DFT results

Y2PtAg (Pmc21) / DFT-r2SCAN / bulk modulus B0: 90 GPa
TaNb2W (F-43m) / DFT-r2SCAN / bulk modulus B0: 215 GPa
Nb5Au2 (I4/mmm) / DFT-r2SCAN / bulk modulus B0: 182 GPa
Sc3Ni4Zn (R-3m) / DFT-r2SCAN / bulk modulus B0: 124 GPa
BaMn2As2 (I4/mmm) / DFT-r2SCAN / bulk modulus B0: 50 GPa
Ca8Ga2Ge (C2/m) / DFT-r2SCAN / bulk modulus B0: 28 GPa
ScGaGe (Cmmm) / DFT-r2SCAN / bulk modulus B0: 85 GPa
AgSnSbSe3 (P2_1/m) / r²SCAN+rVV10 / bulk modulus B0: 29 GPa
Sc3Nb (Pmm2) / DFT-r2SCAN / bulk modulus B0: 78 GPa
W4MoCr (P4/mmm) / DFT-r2SCAN / bulk modulus B0: 302 GPa
HfZr4Fe5 (P4/mmm) / DFT-r2SCAN / bulk modulus B0: 129 GPa
Mn4(PO4)3 (Cc) / r²SCAN+U / bulk modulus B0: 105 GPa
C2H5NaO6P2Zn (P21/c) / r²SCAN+rVV10 / bulk modulus B0: 36 GPa
Al(TeO3)F (P21/c) / DFT-r2SCAN / bulk modulus B0: 90 GPa
ScCuSi (Pnma) / DFT-r2SCAN / bulk modulus B0: 121 GPa
CoSb2O3Br2 (P-1) / r²SCAN+U+rVV10 / bulk modulus B0: 28 GPa
La12Co7Al (R-3) / DFT-r2SCAN / bulk modulus B0: 28 GPa
Ca2AgGa2 (C2/m) / DFT-r2SCAN / bulk modulus B0: 49 GPa
Co2Sc2O7 (I4_1/a) / r²SCAN+U / bulk modulus B0: 229 GPa
V5Rh6Ga (Immm) / DFT-r2SCAN / bulk modulus B0: 227 GPa
Ba2In4GaAl3 (P-4m2) / DFT-r2SCAN / bulk modulus B0: 46 GPa
Zr2P (Pnma) / DFT-r2SCAN / bulk modulus B0: 128 GPa
brucite-type Mn(OH)2 / r²SCAN+U+rVV10 / bulk modulus B0: 58 GPa [experiment: bulk modulus = 37 GPa (CdI2-type layered hydroxide, high-pressure powder XRD)]
ErNiGe2 (Cmcm) / DFT-r2SCAN / bulk modulus B0: 113 GPa
Zr3GeCN (P-3m1) / DFT-r2SCAN / bulk modulus B0: 181 GPa
SnVF4 (C2/c) / r²SCAN+U / bulk modulus B0: 58 GPa
Mg2Co5B4 (Fmmm) / DFT-r2SCAN / bulk modulus B0: 182 GPa
Mg2FeCo3 (R-3m) / DFT-r2SCAN / bulk modulus B0: 120 GPa
Dy3Ni6Ga2 (Im-3m) / DFT-r2SCAN / bulk modulus B0: 112 GPa
Ag3GeP7 (P2_1/m) / DFT-r2SCAN / bulk modulus B0: 76 GPa
BaPt2Al9 (I41/amd) / DFT-r2SCAN / bulk modulus B0: 94 GPa
W2NiRh (Pmm2) / DFT-r2SCAN / bulk modulus B0: 298 GPa